First-principles data

Bi2Fr9Sb [Immm]; PET-MAD-S 1.6 (machine-learned potential) (remark: doubtful: it relaxed to a cell whose proportions differ from the given one's by over 8%); volume 59.5 Å³/atom
Ag2TeCl6 [R-3], biaxial ε_∥ = -0.5%, (11-20) plane; PET-OMAD-S+D3(BJ) (machine-learned potential); volume 23.2 Å³/atom
ZnBa3As2O [P4/mmm]; MS-B86bl; volume 34.2 Å³/atom
W2Ti [P63/mmc]; SevenNet-0 (machine-learned potential); volume 17.4 Å³/atom
Hf2SrBaO6 [I-42m]; SevenNet-l3i5 (machine-learned potential); volume 14.4 Å³/atom
SnGa6Pd8Ge [R3], biaxial ε_∥ = +1%, (0001) plane; BEEF-vdW; volume 16.3 Å³/atom
Sc6TeSe4 [C2/m]; MACE-MPA-0 (machine-learned potential); volume 22.1 Å³/atom
SnCuNi2 [Fm-3m], under uniaxial strain of +0.75% in the [001] direction; SevenNet-l3i5 (machine-learned potential); volume 13.3 Å³/atom [measured: unstrained SnCuNi2 (Fm-3m): volume 13.05 Å³/atom (diffraction)]
AlCu5Mn [P4/mmm]; r2SCAN (remark: not the ground state); volume 13.5 Å³/atom
PtZrGe2 [P4/nmm], external pressure of 4 GPa; MACE-MPA-0 (machine-learned potential); volume 17.2 Å³/atom
Ga2IrZr5 [I4/mmm]; MACE-MPA-0 (machine-learned potential); volume 19.4 Å³/atom
ZnHg3S2Se2 [Cmm2], under uniaxial strain of -2% in the [100] direction; Stillinger-Weber (force field); volume 25.1 Å³/atom